First-principles data

With DFT (PBEsol), we obtain for As substituting for Se in Th2N2Se (space group I4/mmm) (1 in 5) a lattice constant a of 3.978 Å, a lattice constant c of 12.48 Å, a mean distance from the doped site to its 22 nearest neighbours of 3.706 Å and a change in volume per atom of -0.287 %. Calculations on a two-dimensional crystal of trigonal GaScO<sub>3</sub> (space group No. 156) (thickness of 2 layers) with r2SCAN+rVV10 (remark: doubtful) yield a work function of 4.23 eV. Calculations on the (100) face of orthorhombic NbTiO<sub>4</sub> (space group No. 65) (d<sub>slab</sub> = 6.7 Å) with DFT (PBEsol) yield a density of states within about 0.2 eV of the Fermi level of 0.481 states/eV per atom. Calculations on the (111) face of cubic lanthanum hexaboride (space group No. 221) (d<sub>slab</sub> = 7.2 Å) with DFT-LDA (remark: doubtful) yield a density of states within about 0.2 eV of the Fermi level of 0.113 states/eV per atom. With rVV10, we obtain for TiS2 (space group P-3m1) a density of states within about 0.2 eV of the Fermi level of 0.175 states/eV per atom and a mean Fermi velocity of 3.294 10⁵ m/s. With DFT (PBE), we obtain for trigonal Ba<sub>2</sub>SrZrTi<sub>2</sub>O<sub>9</sub> (space group No. 164) (remark: doubtful: it includes the strain energy of another functional's geometry) an energy of mixing from Ba3ZrTi2O9 and Sr3ZrTi2O9 in the P-3m1 structure of 1.804 meV/atom. With mBJ, we obtain for In2Ga3AlN6 (space group Pm) a mean electron mass of 0.19 m_e. Calculations on rhombohedral silver bifluoride (space group No. 166) with HSE06 hybrid DFT yield a theoretical widest gap near the Fermi level of 3.729 eV and a theoretical gap between filled and empty levels of 3.729 eV. With DFT-LDA, we obtain for a two-dimensional crystal of rhombohedral tantalum disulfide (space group No. 166) (1 ML) a work function of 5.30 eV. In the lab, TaS2 (P63/mmc) shows a work function of 5.6 eV. Calculations on v<sub>Ta</sub><sup>0</sup> in cubic ordered KTa<sub>0.5</sub>Nb<sub>0.5</sub>O<sub>3</sub> (space group No. 225) (40-atom supercell) with DFT (PBE) (remark: doubtful: the moment doesn't fit the electron count, so bands are partly filled on this k-mesh) yield a net spin moment of the cell of 4.699 μB and a largest spin moment on one atom of 0.533 μB. With RPBE, we obtain for the (100) face of rutile vanadium dioxide (space group No. 136) (d<sub>slab</sub> = 11.3 Å) (remark: doubtful: it includes the strain energy of another functional's geometry) a surface energy of 0.27 J/m2. Calculations on the (010) face of monoclinic dicopper tin trisulfide (space group No. 9) (d<sub>slab</sub> = 5.7 Å) with SCAN yield an ionization energy of 5.09 eV. Experimentally, Cu2SnS3 (Cc) has an ionisation energy of 5.18 eV (powder, photoemission yield spectroscopy).